First-principles data

- MgSc<sub>2</sub>In (Cmcm), Pb<sub>In</sub>, 1 of 12 replaced: HSE substitution energy 0.09 eV
- Ge<sub>11</sub>Si (Pm), As<sub>Si</sub>, 1 of 4 replaced: r²SCAN lattice parameter a 6.965 Å, cell length b 4.009 Å, c lattice constant 9.824 Å, ⟨d<sub>NN</sub>⟩ (dopant site, 4-fold coordination) 2.514 Å, volume change per atom 1.393 %
- CaH₄Pt (#71), (100) facet, 3.9 Å film: TM (remark: doubtful: it includes the strain energy of another functional's geometry) γ<sub>surf</sub> 0.55 J/m²
- LuBiO<sub>2</sub> (R-3m): r2SCAN+D3(BJ) average DOS within approximately ±0.2 eV of the Fermi level 0.113 states/eV per atom
- HoB<sub>12</sub> (Fm-3m), (001)-oriented surface, film 3.7 angstroms in thickness: r²SCAN highest spin moment of any atom 3.649 μB
- Mn<sub>3</sub>Pt (Pm-3m), Ru<sub>Mn</sub>, x_Ru = 16.7%: GGA-PBEsol (remark: doubtful: the cells may be in different spin or electronic states, so their differences needn't come from the stated change) M<sub>tot</sub> per cell 3.562 μB
- BeZnSe<sub>2</sub> (P-4m2): r2SCAN+D3(BJ) computed largest energy gap near the Fermi level 3.094 eV, computed highest occupied to lowest unoccupied eigenvalue gap 3.094 eV
- Ni<sub>6</sub>In<sub>2</sub>N (P4/mmm), H<sub>i</sub><sup>×</sup>, 36-atom host supercell, chemical potentials taken from the elemental phases: r2SCAN+rVV10 formation enthalpy -0.52 eV
- Sc2VPt9 (P4/mmm): GGA-PBEsol average DOS within approximately ±0.4 eV of the Fermi level 0.620 states/eV per atom, spin polarization near E<sub>F</sub> 22.46 %
- Pd<sub>2</sub>Au<sub>2</sub>Al (I4/mmm), (101)-oriented surface, film 8.6 angstroms in thickness: HISS (remark: doubtful: it includes the strain energy of another functional's geometry) γ<sub>surf</sub> 1.46 J/m²
- Sc<sub>4</sub>Sb<sub>3</sub>Se (Pmm2), Te<sub>Se</sub>, 1 of 4 replaced: HSE average DOS within approximately ±0.4 eV of the Fermi level 0.312 states/eV per atom
- RbPb2Br5 (I4/mcm): HSE computed largest energy gap near the Fermi level 3.871 eV, computed highest occupied to lowest unoccupied eigenvalue gap 3.871 eV [lab value: optical gap = 3.36 eV (tetragonal (NH4)Pb2Br5 type, powder, 300 K, diffuse reflectance UV-Vis)]
- K<sub>4</sub>Si<sub>2</sub>As<sub>3</sub>P (Cm): PBEsol+D3(BJ) atomic volume 26.7 Å^3/atom
- TaNb<sub>2</sub>Mo<sub>3</sub> (Cmm2), vanadium atom occupying a Ta lattice site, 1 of 4 replaced: r2SCAN+SOC (remark: doubtful: it includes the strain energy of another functional's geometry) substitution energy 0.11 eV
- Sr2MnO3Cl (P4/nmm), (100) surface, 7.7 Å film: PET-OMat-S (machine-learned potential) γ<sub>surf</sub> 0.65 J/m²
- In2ZrTe3 (C2/m): vdW-DF3-opt2 formation energy -0.55 eV per atom
- MgTiF<sub>6</sub> (R-3), Sb<sub>Ti</sub>, 1 of 4 replaced: r²SCAN (remark: doubtful) substitution energy 7.32 eV
- Ti<sub>6</sub>PtSn<sub>2</sub> (P-62m), Cd<sub>Sn</sub>, 1 of 6 replaced: GGA-PBEsol average DOS within approximately ±0.4 eV of the Fermi level 1.101 states/eV per atom
- W<sub>2</sub>MoSe<sub>4</sub>Te<sub>2</sub> (Cm): HSE06+D3 computed electronic band gap 1.40 eV
- Sn<sub>3</sub>Te<sub>2</sub>S<sub>4</sub>, 2D slab: PBEsol+D3(BJ) IP 5.84 eV
- stannite Cu2ZnSiTe4 (I-42m), Ru substituting for Zn, 1 in 5: r²SCAN M<sub>tot</sub> per cell 2 μB, highest spin moment of any atom 1.379 μB
- Pt4Cu5 (I4/mmm): GAM average DOS within approximately ±0.2 eV of the Fermi level 0.678 states/eV per atom
- Ca2Ti2SnO8 (C2/m), (110) surface, 10.5 Å film: HSE E<sub>vac</sub> − E<sub>CBM</sub> 2.41 eV
- In<sub>2</sub>SnS<sub>5</sub> (P1), Se<sub>S</sub> (site 2 of 5), 1 of 20 replaced: HSE substitution energy 0.01 eV